Ta2V3Ge (P63/mmc) / DFT (r2SCAN) / volume 15 Å3/atom
Cd3BeSe4 (I-42m) / DFT (r2SCAN) / volume 25 Å3/atom
La6FeSn2 (P-62m) / DFT (r2SCAN) / volume 32 Å3/atom
lead tetroxide (Pb3O4) (Pbam) / hybrid DFT (HSE06) / volume 17 Å3/atom [experiment: Pb3O4 (P42/mbc): volume 18.20 Å³/atom (293 K, diffraction)]
Na2HfTe3 (C2/m) / r²SCAN+rVV10 / volume 29 Å3/atom
Ba4P3 (Pbam) / r²SCAN+rVV10 / volume 33 Å3/atom
Ba3MnNb2O9 (P-3m1) / r²SCAN+U / volume 14 Å3/atom [experiment: volume 13.93 Å³/atom (diffraction)]
NiRh2S4 (Fd-3m) / DFT (r2SCAN) / volume 16 Å3/atom
Ag16Hg7FeSn8Se32 (Cm) / r²SCAN+rVV10 / volume 27 Å3/atom
In8As7N (F-43m) / DFT (r2SCAN) / volume 27 Å3/atom
Y2Ir3Si5 (Ibam) / DFT (r2SCAN) / volume 16 Å3/atom
Ta4FeGa (P4/mcc) / DFT (r2SCAN) / volume 16 Å3/atom
Ca5Pd2Sb (I4/mcm) / DFT (r2SCAN) / volume 28 Å3/atom
K16Bi7AlCl40 (Cm) / HSEsol / volume 27 Å3/atom
LaY31Ag32 (Im-3m) / DFT (r2SCAN) / volume 24 Å3/atom
BaHg3Cd8S12 (P1) / HSEsol / volume 26 Å3/atom